ordered ZnSe0.5S0.25Te0.25 (No. 6), (010)-plane biaxial strain: -0.75%
functional: PBEsol
cell volume per atom: 22.6 Å³ per atom

ordered In0.5Al0.5N (No. 156)
functional: PET-OMat-S (machine-learned potential)
cell volume per atom: 13.2 Å³ per atom

WZrO5 (No. 6)
functional: PBEsol
cell volume per atom: 13.7 Å³ per atom

Pt3CoGe2Si2 (No. 6)
functional: PET-OMat-S (machine-learned potential)
cell volume per atom: 15.2 Å³ per atom

AgSb3 (No. 221)
functional: PBE
cell volume per atom: 25.6 Å³ per atom

Ba2SI2 (No. 72), +1.5% uniaxial deformation along [010]
functional: PBE
cell volume per atom: 46.2 Å³ per atom

Li2Ca4HgCd (R-3m)
functional: PBEsol
cell volume per atom: 27.3 Å³ per atom

BiTaC2 (R3m)
functional: PBEsol+D3(BJ)+SOC
cell volume per atom: 17.8 Å³ per atom

pyrite-type MgTe2 (Pa-3), +1.5% biaxial strain in the (111) plane
functional: PBE
cell volume per atom: 30.5 Å³ per atom
measured: unstrained MgTe2 (Pa-3): volume 28.89 Å³/atom (diffraction)

silver thiophosphate (No. 31)
functional: SevenNet-0 (machine-learned potential)
cell volume per atom: 22.2 Å³ per atom
measured: volume 21.32 Å³/atom (diffraction)

GeSiCSn (R3m)
functional: PBE
cell volume per atom: 19.2 Å³ per atom

GaLi3 (No. 225), -1% uniaxial deformation along [111]
functional: MACE-MPA-0 (machine-learned potential)
cell volume per atom: 16.1 Å³ per atom

CaB6 (Pm-3m), -2.25% uniaxial strain along [001]
functional: AM05
cell volume per atom: 9.8 Å³ per atom
measured: unstrained CaB6 (Pm-3m): volume 10.21 Å³/atom (diffraction)

Zn3Co5Ge2 (No. 63)
functional: PBE
cell volume per atom: 13.2 Å³ per atom

MgZr3 (No. 223)
functional: SevenNet-0 (machine-learned potential)
cell volume per atom: 22.7 Å³ per atom

TiNbN2 (C2/m), -3% biaxial strain in the (001) plane
functional: MACE-MPA-0 (machine-learned potential)
cell volume per atom: 9.9 Å³ per atom

NbMo3N4 (No. 65)
functional: PBEsol
cell volume per atom: 10.0 Å³ per atom

Ti2ZrPb3O9 (No. 25)
functional: LDA
cell volume per atom: 12.9 Å³ per atom

MgSnS3 (P1)
functional: PBEsol
remark: doubtful: it relaxed to a cell whose proportions differ from the given one's by over 8%
cell volume per atom: 21.7 Å³ per atom

Al2Ru (No. 70), -2% uniaxial deformation along [100]
functional: PET-MAD-S 1.6 (machine-learned potential)
cell volume per atom: 13.6 Å³ per atom

ordered W0.5Mo0.5SSe (No. 187), pressure: 4 GPa
functional: GFN1-xTB (tight binding)
cell volume per atom: 17.1 Å³ per atom

PtCo4Fe3 (No. 139)
functional: EAM (force field)
remark: doubtful: it relaxed to a cell whose proportions differ from the given one's by over 8%
cell volume per atom: 11.4 Å³ per atom

Nb2TaTiN4 (No. 156), (0001)-plane biaxial strain: +1.5%
functional: r2SCAN
cell volume per atom: 10.6 Å³ per atom

LiZn2Al2 (P4/nmm)
functional: PBEsol
cell volume per atom: 17.3 Å³ per atom